DFT results

crystal  symmetry  case  theory  remark  top zone-centre optical mode [cm⁻¹]  experiment
Ru  -  -3% strain applied along the [11-20] axis  r2SCAN meta-GGA  without LO-TO splitting  255  -
Sc6Bi2SbS3  C2/m  -0.8% uniaxial strain along [010]  r2SCAN meta-GGA  without LO-TO splitting  299  -
AgNCO  P2_1/m  -  HSE06+D3  without LO-TO splitting  2305  highest zone-centre phonon = 2152 cm⁻¹ (powder, FT-IR absorption)
Ca2TiGeO6  Fm-3m  -  DFT-LDA  without LO-TO splitting  924  -